First-principles data

CsCl-type CoGa, P = 9 GPa; PET-OMAD-S (machine-learned potential) (remark: without LO-TO splitting); highest phonon wavenumber at q = 0 (without LO–TO splitting): 263 cm-1
WRu₃ (space group No. 194), same cell size and shape as TaRu₃; SevenNet-l3i5 (machine-learned potential) (remark: without LO-TO splitting); highest phonon wavenumber at q = 0 (without LO–TO splitting): 206 cm-1
Nb4Co (space group I4/m); PET-OMat-S (machine-learned potential) (remark: without LO-TO splitting); highest phonon wavenumber at q = 0 (without LO–TO splitting): 250 cm-1
LiIrTe₂ (space group No. 194); vdW-DF3-opt2 (remark: without LO-TO splitting); highest phonon wavenumber at q = 0 (without LO–TO splitting): 240 cm-1
InAl₂N₃ (space group No. 156); r²SCAN (remark: without LO-TO splitting); highest phonon wavenumber at q = 0 (without LO–TO splitting): 804 cm-1
SnS2 (space group Pbcn); GGA-PBEsol (remark: without LO-TO splitting); highest phonon wavenumber at q = 0 (without LO–TO splitting): 337 cm-1; vs lab value: SnS2 (P-3m1): highest zone-centre phonon 339 cm⁻¹ (single crystal, room-temperature far-infrared reflectivity)
NaLiH₄O₂BrI (space group No. 6), P = 2 GPa; r²SCAN (remark: without LO-TO splitting); highest phonon wavenumber at q = 0 (without LO–TO splitting): 3546 cm-1
TaCo₂Al (space group No. 225), (001)-plane biaxial strain: -1.5%; r²SCAN (remark: without LO-TO splitting); highest phonon wavenumber at q = 0 (without LO–TO splitting): 340 cm-1
GeAsSe (space group No. 52), biaxially strained by +3% in the (001) plane, cell otherwise fixed; r2SCAN+D3(BJ) (remark: without LO-TO splitting); highest phonon wavenumber at q = 0 (without LO–TO splitting): 311 cm-1
MgZnCdBeSe4 (space group I-4); Hartree-Fock (remark: without LO-TO splitting); highest phonon wavenumber at q = 0 (without LO–TO splitting): 430 cm-1
skippenite (Bi₂Se₂Te) (space group No. 166), applied [11̄00]–[112̄0] shear of +1.2%; r2SCAN+D3(BJ) (remark: without LO-TO splitting); highest phonon wavenumber at q = 0 (without LO–TO splitting): 172 cm-1; vs lab value: unstrained Bi2Se2Te (rhombohedral tetradymite-type, R-3m): highest zone-centre phonon 159 cm⁻¹ (300 K, polarised micro-Raman)
Au₂Al₂SSe₃ (space group No. 5); LDA (remark: without LO-TO splitting); highest phonon wavenumber at q = 0 (without LO–TO splitting): 411 cm-1